{"compound": "Hf2AgN", "space_group": "P63/mmc", "method": "HSE", "atomic volume [A^3/atom]": 16}
{"compound": "Rb2SiTe5", "space_group": "I4/mcm", "method": "r²SCAN", "atomic volume [A^3/atom]": 37}
{"compound": "Ba₃Bi₂O", "space_group": "Pbam", "method": "r2SCAN+rVV10", "atomic volume [A^3/atom]": 35}
{"compound": "AgCu₂PTe₄", "space_group": "I4̄2m", "method": "r2SCAN+rVV10", "atomic volume [A^3/atom]": 27}
{"compound": "ZnBe2Te3", "space_group": "Cc", "method": "r²SCAN", "atomic volume [A^3/atom]": 25}
{"compound": "Fe₆Ga₂Al", "space_group": "P3̄m1", "method": "r²SCAN", "atomic volume [A^3/atom]": 12}
{"compound": "CdGa₄Sb₄S", "space_group": "Cm", "method": "r²SCAN", "atomic volume [A^3/atom]": 28}
{"compound": "Hf4CN2", "space_group": "C2/m", "method": "r²SCAN", "atomic volume [A^3/atom]": 14}
{"compound": "Ca₂GaSe₄", "space_group": "P2₁/c", "method": "r2SCAN+rVV10", "atomic volume [A^3/atom]": 25}
{"compound": "CaPd2Au3", "space_group": "P6/mmm", "method": "r²SCAN", "atomic volume [A^3/atom]": 20}
{"compound": "NiRh₄Ge₂", "space_group": "R3̄m", "method": "r²SCAN", "atomic volume [A^3/atom]": 14}
{"compound": "BaSnSi3O9", "space_group": "P-6c2", "method": "r²SCAN", "atomic volume [A^3/atom]": 14, "observed": "volume 13.77 Å³/atom (diffraction)"}
{"compound": "Hg(SCN)₂", "space_group": "C2/m", "method": "optB86b-vdW", "atomic volume [A^3/atom]": 20, "observed": "volume 20.12 Å³/atom (diffraction)"}
{"compound": "TaMnPt₂", "space_group": "I4/mmm", "method": "r²SCAN", "atomic volume [A^3/atom]": 15}
{"compound": "L21 Ni₂TiIn", "method": "r²SCAN", "atomic volume [A^3/atom]": 14}
{"compound": "AgAuTe", "space_group": "C2/m", "method": "r2SCAN+rVV10", "atomic volume [A^3/atom]": 24}
{"compound": "olivine-type Mg₂SiS₄", "method": "r2SCAN+rVV10", "atomic volume [A^3/atom]": 20}
{"compound": "LiGeBO₄", "space_group": "I4̄", "method": "r²SCAN", "atomic volume [A^3/atom]": 10, "observed": "volume 9.99 Å³/atom (diffraction)"}
{"compound": "Sb(BF₄)F₄", "space_group": "Cmcm", "method": "r²SCAN", "atomic volume [A^3/atom]": 14}
{"compound": "Li2MgZn", "space_group": "F-43m", "method": "r²SCAN", "atomic volume [A^3/atom]": 17}
{"compound": "BeCdSi2P4", "space_group": "I-4", "method": "HSE", "atomic volume [A^3/atom]": 19}
{"compound": "K3Mg2Cl7", "space_group": "I4/mmm", "method": "r2SCAN+rVV10", "atomic volume [A^3/atom]": 25}
{"compound": "La₆Rh₃Te", "space_group": "P2₁/m", "method": "r2SCAN+rVV10", "atomic volume [A^3/atom]": 30}
{"compound": "Sc2Si", "space_group": "Pnma", "method": "r²SCAN", "atomic volume [A^3/atom]": 20}